First-principles data

DFT-PBEsol predicts that In3GaSb4 in #215 has a crystal density of 5.655 g/cc, a mean distance to the closest neighbouring atom of 2.731 Å, an a of 6.420 Å, a mean bond length at the Ga site for 4-fold coordination of 2.681 Å and a mean bond length at the In site for 4-fold coordination of 2.814 Å.

DFT-PBEsol predicts that CaCN2 in #166 has an electron band mass of 0.60 m0.

DFT-PBEsol predicts that Al2BAs3 in #156 (strained +1.2% in shear between [1-100] and [0001]) has a min. optical phonon freq. at Γ (imag. as negative) of 60.91 cm^-1, an average lattice thermal conductivity at 300 K of 28.84 W/(m K), a κL (⊥ c, 300 K) of 31.11 W/(m K), a c-axis component of the lattice thermal conductivity tensor at 300 K of 24.30 W/(m K) and a κl,avg (300 K, no isotope scattering) of 29.01 W/(m K).

LAK gives CuAu-ordered InGaP2 in #115 an electron band mass of 0.12 m0. Experimentally, InGaP2 (alloy, F-43m) has an electron mass of 0.092 m_e (film, optically detected cyclotron resonance).

Vashishta (force field) gives InP (uniaxially strained by -1.2% along [110]) a cell volume per atom of 25 Å3/atom. In the lab, unstrained InP (F-43m) shows a volume of 25.27 Å³/atom (diffraction).

PET-OMat-S (machine-learned potential) predicts that In2PAs in #166 has a cell volume per atom of 22 Å3/atom.

DFT (r2SCAN) predicts that Zr2RuC in P63/mmc has a formation energy from the elements of -0.6 eV/atom.

rSCAN predicts that B1 KF (pressurized to 15 GPa) (remark: without LO-TO splitting) has a highest phonon wavenumber at q = 0 (without LO–TO splitting) of 323 cm^-1. In experiments on KF (Fm-3m) at ambient pressure, the highest zone-centre phonon is 185.8 cm⁻¹.